- Ca2ZrTiO6 in P4mm: DFT (PBEsol) volume 13.0 A^3/atom
- triclinic Mo₆PbSe₄S₄ in P1̄: PET-OMat-S (machine-learned potential) volume 20.6 A^3/atom
- trigonal Na₄PNF₂ in P3m1: DFT (PBE) density ρ 2.140 g/cm^3, average nearest-neighbor distance 2.219 Å, a-axis lattice constant 3.803 Å, cell length c 10.84 Å, mean F-site bond distance (CN = 6) 2.569 Å
- Zr4Ru2N in Fd-3m, at 16 GPa: DFT (PBEsol) a-axis lattice constant 11.97 Å, density ρ 8.999 g/cm^3, average nearest-neighbor distance 2.398 Å, minimum distance from Ru to its nearest neighbors 2.617 Å, maximum distance from Ru to its first-shell neighbors 3.105 Å, volumetric strain -6.966 % [experiment: Zr4Ru2N (eta (filled Ti2Ni type), Fd-3m) at ambient pressure: a = 12.3 Å]
- hexagonal LuGaO₃ in P6₃/mmc, -0.8% equibiaxial strain in (112̄0): HSE06@PBE theoretical direct band gap 4.480 eV
- L12 VPd₃: RPBE (remark: not the ground state) volume 15.2 A^3/atom [experiment: VPd3 (I4/mmm): volume = 14.34 Å³/atom (diffraction)]
- SrHfSe3 in Pm-3m: DFT (PBEsol) polycrystalline shear modulus in the Voigt-Reuss-Hill approximation 31.19 GPa, isotropic Young's modulus in the Voigt–Reuss–Hill (VRH) scheme 81.28 GPa, C11 136.7 GPa, C12 34.75 GPa, C44 22.21 GPa
- orthorhombic Ti₂TaPd₃Si₃ in Amm2: DFT (r2SCAN) volume 14.9 A^3/atom
- cadmium selenide, isolated sheet: DFT (r2SCAN) (remark: doubtful) EA 4.46 eV
- tetragonal ZrOS in P4/nmm, +1% biaxial strain in the (001) plane: hybrid DFT (HSE06) theoretical direct band gap 1.707 eV
- tetragonal CdCoO₂ in P4/mmm: DFT (LDA) (remark: not the ground state) average DOS within approximately ±0.2 eV of the Fermi level 1.254 states/eV per atom, Fermi velocity averaged over the Fermi surface 0.967 10⁵ m/s, spin polarization near the Fermi level -95.64 %, maximum local spin moment 2.579 μB
- zincblende copper(I) bromide, +1% equibiaxial strain in (001): hybrid DFT (HSE06) theoretical direct band gap 1.275 eV [experiment: unstrained CuBr (cubic, F-43m): band gap = 2.94 eV (293 K)]